Simulation summary

[r²SCAN] Zn2Pt3Mg3 in Immm, (001) plane strained biaxially by +1.5%, remaining dimensions unchanged: density of states within about 0.2 eV of the Fermi energy = 0.246 states/eV per atom, strain energy E_s = 5.704 meV/atom, mean biaxial stress (tension positive) = 3.906 GPa
[AM05] Ga6P2AsSb3 in P3m1 (remark: doubtful: it includes the strain energy of another functional's geometry): formation energy from the elements = -0.18 eV/atom
[PBEsol+DMFT] Cu4NiCo2 in P1: calculated bandgap = 0.00 eV
[HSE] In3Y6O2 in I4/mmm, ε_biax = +1.6% in the (001) plane: volume per atom = 25.0 Å³ per atom
[TPSS] SnGeO4 in Cmmm: volume per atom = 10.9 Å³ per atom
[MACE-MPA-0 (machine-learned potential)] ordered Ge0.125Si0.875 in Cm, ε_biax = +1.6% in the (010) plane: strain energy E_s = 5.742 meV/atom, mean biaxial stress (tension positive) = 2.716 GPa
[GGA-PBEsol] ordered Sn0.5Ge0.5 in C2/m: volume per atom = 22.6 Å³ per atom
[revTPSS] BeAs2 in C2/c, at 12 GPa: volume per atom = 16.7 Å³ per atom
[rVV10] C4H8CuN2O4 in P2_1/c, P = 4 GPa: magnetic moment = 0.05 μ_B/atom
[DFT-LDA] TaTiCoIn in P4mm (remark: doubtful): formation energy from the elements = -0.18 eV/atom
[GGA-PBEsol] ordered Ba0.8Ca0.2Te in R-3m, ε_biax = -1.5% in the (0001) plane: volume per atom = 39.0 Å³ per atom
[r2SCAN+D3(BJ)] GeSSe in P2: bulk elastic modulus = 30 GPa
[GGA-PBEsol] ordered Ge2.5Si1.5C3 in Cm, ε_biax = -1% in the (001) plane: volume per atom = 12.6 Å³ per atom
[SevenNet-0 (machine-learned potential)] ordered Nb3Al0.5Ga0.5 in Amm2: lowest ω_opt(Γ) (< 0 if imaginary) = 57.90 cm^-1
[GGA-PBEsol] ScYSb in I4/mmm (remark: without LO-TO splitting): top zone-centre optical mode = 244 cm^-1
[MS0] ordered Zr0.75Ti0.25Sb0.5As0.5 in P-3m1, ordered P3m1 structure with 5% unlike-atom pairs (remark: doubtful: it includes the strain energy of another functional's geometry): configurational energy relative to the ordered P3m1 structure containing 20% unlike pairs = 2.461 meV/atom
[PET-MAD-S 1.6 (machine-learned potential)] Cd2Si2Sb3P in C2: formation energy from the elements = -0.04 eV/atom
[r2SCAN+D3(BJ)] YSeF in C2/m: volume per atom = 21.0 Å³ per atom [expt.: YSeF (Pnma): volume = 21.28 Å³/atom (diffraction)]
[EV93] corundum-type In2O3 in R-3c (remark: doubtful): hole effective mass (harmonic mean over directions) = 1.760 mₑ
[HSE] BaAuF5 in P-1: calculated bandgap = 3.54 eV
[DFT-LDA] ordered CuSr0.5Ca0.5MgSiN3 in C2: calculated smallest valence-to-conduction band gap at the same k-point = 1.711 eV
[HSE] CdAgKS2 in P2/c: volume per atom = 27.5 Å³ per atom
[PET-OMat-S (machine-learned potential)] Al2Co7 in P-3m1: G_VRH = 61.56 GPa, aggregate Young's modulus Y (VRH) = 165.6 GPa, second-order elastic constant C11 = 313.4 GPa, second-order elastic constant C12 = 132.2 GPa, second-order elastic constant C13 = 91.52 GPa, second-order elastic constant C33 = 345.8 GPa
[mBJ] B3 BeS, ε_biax = +1.5% in the (111) plane: hole effective mass (harmonic mean over directions) = 0.573 mₑ
[HISS] Mn4P3 in C2/m: density of states within about 0.4 eV of the Fermi energy = 0.300 states/eV per atom, DOS spin polarization near E_F = -24.03 %, largest local magnetic moment (spin contribution) = 3.487 Bohr magnetons
[HSE] LuCaSi2 in Amm2: density of states within about 0.2 eV of the Fermi energy = 0.411 states/eV per atom, ⟨v_F⟩ = 5.018 10⁵ m/s, G_VRH = 57.08 GPa, aggregate Young's modulus Y (VRH) = 136.7 GPa, Poisson's ratio (Voigt–Reuss–Hill average) = 0.198, polycrystalline P-wave velocity = 5.398 km s⁻¹
[GGA-PBEsol] ZnMg2As2 in Ibam: formation energy from the elements = -0.41 eV/atom
[GGA-PBEsol] NiFe2B in Pnma, sheared by +3% between the [001] and [100] axes: mean NN distance = 2.031 Å, shortest B nearest-neighbour distance = 1.991 Å, d_max from B to its first coordination shell = 2.227 Å
[GGA-PBEsol] Mo2WTaC4 in P3m1, P = 1.5 GPa: density of states within about 0.2 eV of the Fermi energy = 0.341 states/eV per atom
[DFT-LDA] Al2GaMn in I4/mmm: magnetic moment = 0.41 μ_B/atom
[GGA-PBEsol] NiMnF6 in R-3: magnetic moment = 0.62 μ_B/atom [expt.: saturation moment per atom = 0.569 μB (LiSbF6 type, 4.2 K, magnetization vs 1/H)]
[HSE] NiPt4RuGe4 in Amm2: formation energy from the elements = -0.46 eV/atom